Calculated properties

1. FePb2TaO6 (Fm-3m): PBE largest single-site spin moment (m_max) 3.998 Bohr magnetons; vs observed: FePb2TaO6 (alloy, R3m): ordered moment = 3.08 μB (for Fe, 10 K, neutron powder diffraction)
2. lead titanium oxide (PbTiO3) (I4/mcm, #140): PBEsol average volume per atom 12.1 Å^3/atom; vs observed: PbTiO3 (P4mm): volume = 12.68 Å³/atom (298 K, diffraction)